- Rb2SnMg2Te4 (C2/m): DFT (r2SCAN) volume 37 Å³ per atom
- Sc4RhIn (P4/mmm): MACE-MPA-0 (machine-learned potential) volume 22 Å³ per atom
- thortveitite-type scandium disilicate, -3% biaxial strain in the (100) plane: DFT (PBEsol) (remark: without LO-TO splitting) highest zone-center phonon 1126 cm⁻¹
- PdSeO4 (C2/c), +3.6% uniaxial strain along [100]: hybrid DFT (HSE06) theoretical smallest direct gap 3.495 eV
- YRu2P2 (I4/mmm): DFT (PBEsol) volume 15 Å³ per atom
- hexagonal molybdenum phosphide, -1% biaxial strain in the (11-20) plane: PBEsol+DMFT theoretical band gap 0.0 eV; vs measured: unstrained MoP (P-6m2): band gap 0 eV (a metal, no gap)
- Ba2Nb2O7 (C2/m): G0W0+BSE binding energy of the lowest direct exciton 1.671 eV, energy of the lowest bright exciton 4.320 eV, refractive index at 589 nm with excitons 1.900
- Al3N2P (P3m1): rev-vdW-DF2 volume 13 Å³ per atom
- CdHg2In3Sb3O3 (Cm): DFT (PBEsol) lowest optical phonon at the zone centre (negative if imaginary) 25.56 cm⁻¹
- Ba2AlGa3O8 (P1): hybrid DFT (HSE06) (remark: doubtful) hole mass (harmonic mean over directions) 3.898 m_e
- MgNiO2 (P4/mmm): hybrid DFT (HSE06) volume 9 Å³ per atom
- Cs2Sb2SeTe3 (P1): DFT (r2SCAN) density 4.337 g/cm³, mean distance to the nearest neighbour 2.951 Å, lattice constant a 7.356 Å, lattice constant b 7.697 Å, lattice constant c 7.720 Å, mean distance from the Se site to its first shell of neighbours 2.537 Å
- sodium hexafluorotantalate (Fm-3m): TM (remark: doubtful) hole mass (harmonic mean over directions) 5.126 m_e
- YHBrI (P6_3mc), at 3 GPa: r2SCAN+D3(BJ) theoretical band gap 3.4 eV
- GeSn3O8 (Pmmm): TM theoretical smallest direct gap 1.160 eV
- IrTeCl (P3m1): r2SCAN+rVV10 volume 24 Å³ per atom
- GePb2Si2C4Sn (P1), -0.5% uniaxial strain along [001]: DFT (r2SCAN) (remark: without LO-TO splitting) highest zone-center phonon 738 cm⁻¹
- VReS3Te (P3m1), on the lattice of MoReS3Te: rVV10 density of states within about 0.2 eV of the Fermi level 0.760 states/eV per atom, spin polarisation near the Fermi level -24.76 %, largest spin moment on one atom 0.637 μB
- LaCO3F (P-62m): hybrid DFT (HSE06) theoretical band gap 6.8 eV
- A15 Nb3Ir: DFT-LDA density of states within about 0.4 eV of the Fermi level 0.763 states/eV per atom
- Hg2ZnCd3Se6 (P1): DFT (PBEsol) (remark: doubtful: the gap is so narrow that the bands may be crossed or inverted) theoretical band gap 0.0 eV
- MgPbGeO4 (Pmc21): DFT (PBEsol) bulk modulus 70 GPa
- ScGaAl2N4 (Cmmm), -1.5% uniaxial strain along [100]: TM energy relative to the unstrained cell 2.785 meV/atom, uniaxial stress, positive in tension -6.154 GPa
- Ni2SnGe3 (Pn-3m): AM05 energy of mixing from NiSn2 and NiGe2 in the Fm-3m structure 40.63 meV/atom